SnP2 (space group Pa-3)
functional: DFT (PBEsol)
density of states N(E) averaged over approximately E_F ± 0.4 eV: 0.235 states/eV per atom

La2CoGa (space group R3m)
functional: r2SCAN meta-GGA
remark: doubtful: the average over energy may be far from the value at the Fermi level itself, and can even change the other way
density of states N(E) averaged over approximately E_F ± 0.2 eV: 0.755 states/eV per atom

LiCuGa2Se3S (space group Cm)
functional: r2SCAN+D3(BJ)-ATM
formation energy per atom: -0.84 eV/atom

CdPt5As (space group P4/mmm), on the lattice of CdPt5P
functional: TM
calculated VBM–CBM gap: 0.00 eV

CuCrO2 (space group Cmcm), +3% strain along the [100] axis, no transverse cell relaxation
functional: r2SCAN meta-GGA
magnetic moment: 0.00 μB/atom

BaSbO3 (space group C2/m)
functional: DFT (PBEsol)
calculated smallest direct gap: 1.665 eV
lab value: BaSbO3 (breathing-distorted cubic perovskite, Fm-3m): smallest direct gap = 2.54 eV (powder, 300 K, diffuse reflectance spectroscopy)

AuMg3Zn2 (space group Amm2)
functional: PET-OMat-S (machine-learned potential)
remark: without LO-TO splitting
ω_max(Γ): 297 1/cm

HfV3P2 (space group I4mm)
functional: r2SCAN meta-GGA
remark: without LO-TO splitting
ω_max(Γ): 425 1/cm

MoPt2 (space group Immm), uniaxially strained by -1.5% along [100]
functional: MEAM (force field)
V/N: 14.8 Å³/atom
lab value: unstrained MoPt2 (Immm): volume = 14.77 Å³/atom (diffraction)

TaRuAl (space group Cmcm)
functional: r2SCAN meta-GGA
V/N: 15.7 Å³/atom

RhRu (space group Pm-3m)
functional: rVV10
remark: doubtful
formation energy per atom: 0.48 eV/atom

CaCu2SiS4 (space group I-42m)
functional: DFT (PBEsol)
lowest q = 0 optical phonon frequency ν_opt (minus sign if imaginary): 57.26 1/cm
⟨ε_∞⟩: 7.069
long-wavelength index of refraction (isotropic average): 2.659
refractive index difference n_e − n_o: -0.103

ZnAlAsSe (space group R3m), -1.5% biaxial strain in the (0001) plane
functional: B3LYP
calculated VBM–CBM gap: 2.83 eV

Hf4Zr (space group I4/m), with the lattice vectors of Sc4Zr
functional: BEEF-vdW
density of states N(E) averaged over approximately E_F ± 0.2 eV: 1.558 states/eV per atom

TaIrCoAl (space group R3m), (110)-plane biaxial strain: -3%
functional: PBEsol+SOC
maximum atom-resolved spin moment: 1.204 μ_B
largest orbital moment magnitude on any atom: 0.051 μ_B

BeZn2CdSeTe3 (space group Pm)
functional: DFT (PBEsol)
reciprocal of the direction-averaged inverse hole effective mass: 0.225 m_0
VRH shear modulus G: 23.87 GPa
Young's modulus E in the Hill approximation: 62.20 GPa
highest zone-center phonon frequency of the computed cell: 466.8 1/cm
enthalpy of mixing ΔH_mix from the Amm2 end members BeZn3SeTe3 and BeCd3SeTe3: 13.16 meV/atom
ν (Hill average): 0.303